First-principles data

At the r2SCAN level, Kr (krypton) (No. 225) (at 2 GPa) shows a computed band gap of 8.18 eV. In the lab, Kr (solid) at ambient pressure shows a band gap of 11.6 eV (between occupied and unoccupied single-particle bands). According to GLLB-SC, In<sub>3</sub>GaSe<sub>4</sub> (No. 156) has a computed band gap of 0.97 eV. At the r²SCAN+SOC level, Nb<sub>7</sub>Ru (No. 229) (+4.5% uniaxial strain along [001], other dimensions held) shows a computed band gap of 0.00 eV. According to r2SCAN, SnGe11 (C222) (-1.5% biaxial strain in the (010) plane, other dimensions held) has a computed band gap of 0.19 eV. At the TASK level, NaCuIn2Se4 (Ama2) shows a computed band gap of 0.27 eV. According to PBEsol, ScFeC<sub>2</sub> (No. 38) (on the lattice of ErFeC2) has a computed band gap of 0.00 eV. At the HSE06 level, URu2Si2 (I4/mmm) (remark: not the ground state) shows a computed band gap of 0.00 eV. Measurements on it find a band gap of 0 eV (a metal, no gap). At the HSE06 level, InGa<sub>3</sub>Al<sub>3</sub>As<sub>7</sub> (No. 160) shows a computed band gap of 1.24 eV. According to HSE06, TiAuAl (P63/mmc) (-0.75% biaxial strain in the (10-10) plane) has a computed band gap of 0.00 eV. At the r2SCAN level, Sr<sub>2</sub>RuFeO<sub>6</sub> (No. 12) shows a computed band gap of 0.19 eV. At the HSE06 level, WAu<sub>4</sub> (No. 166) shows a computed band gap of 0.00 eV. According to evGW0@r²SCAN, LaYAl<sub>2</sub>O<sub>6</sub> (No. 123) has a computed band gap of 4.96 eV. At the vdW-DF2 level, TiPdNi<sub>4</sub> (No. 216) (+2.4% uniaxial strain along [001]) shows a computed band gap of 0.00 eV. According to r2SCAN, YZrNO<sub>2</sub> (No. 24) has a computed band gap of 2.69 eV. At the HSE06 level, CaCrCoC2 (I-4m2) (spins up-up-down) shows a computed band gap of 0.00 eV. At the LDA level, GaAl<sub>2</sub>P<sub>3</sub> (No. 156) shows a computed band gap of 1.43 eV. According to BEEF-vdW, Ru2RhAl3 (P4/mmm) has a computed band gap of 0.00 eV. According to PBEsol+DMFT, V<sub>7</sub>Cu (No. 139) has a computed band gap of 0.00 eV. According to PBEsol, Al<sub>2</sub>OTeCl<sub>2</sub> (No. 59) (at 1 GPa) has a computed band gap of 0.00 eV. At the LAK level, Pb<sub>5</sub>STe<sub>2</sub>Se<sub>2</sub> (No. 44) (+1.5% uniaxial strain along [010]) shows a computed band gap of 0.94 eV. According to B3LYP, MgV<sub>2</sub>O<sub>6</sub> (magnesium metavanadate) (No. 12) has a computed band gap of 4.28 eV. At the SG4 level, Ca<sub>8</sub>Bi<sub>3</sub>SbO<sub>2</sub> (No. 38) shows a computed band gap of 0.78 eV. According to r2SCAN, HfScCu2Si2 (P21/m) (+2.4% biaxial strain in the (100) plane, other dimensions held) has a computed band gap of 0.00 eV. At the rev-vdW-DF2 level, ZrPt3S4Se4 (P3m1) (at 1 GPa) shows a computed band gap of 0.00 eV.